Sc2O2S (P63/mmc): theory against experiment

### Volume
| source | value | notes |
|---|---|---|
| PET-OMAD-S (machine-learned potential) | 13.25 Å³/atom | calculated |
| r²SCAN+rVV10 | 13.42 Å³/atom | calculated |
| rev-vdW-DF2 | 13.47 Å³/atom | calculated |
| HSE06 | 13.45 Å³/atom | calculated |
| r2SCAN | 13.52 Å³/atom | calculated |
| PBE | 13.7 Å³/atom | calculated |
| PET-OMat-S+D3(BJ) (machine-learned potential) | 13.4 Å³/atom | calculated |
| PBEsol | 13.29 Å³/atom | calculated |
| r²SCAN+D4 | 13.4 Å³/atom | calculated |
| expt. | 13.43 Å³/atom | diffraction |

### Lattice constant c
| source | value | notes |
|---|---|---|
| r2SCAN | 12.57 Å | calculated |
| PBEsol | 12.46 Å | calculated |
| expt. | 12.519 Å | diffraction |

### Formation energy
| source | value | notes |
|---|---|---|
| r²SCAN+rVV10 | -3.394 eV/atom | calculated |
| r²SCAN+D4 | -3.398 eV/atom | calculated |
| PBE | -3.033 eV/atom | calculated |
| rev-vdW-DF2 | -3.23 eV/atom | calculated |
| HSE06 | -3.232 eV/atom | calculated |
| r2SCAN | -3.338 eV/atom | calculated |
| PBEsol | -3.153 eV/atom | calculated |
| expt. | -1828 kJ/mol, or -3.789 eV/atom | formation enthalpy, hexagonal, 298 K |

### Lattice constant a
| source | value | notes |
|---|---|---|
| PBEsol | 3.509 Å | calculated |
| r2SCAN | 3.537 Å | calculated |
| expt. | 3.52 Å | - |
| expt. | 3.527 Å | hexagonal |
| expt. | 3.52 Å | diffraction |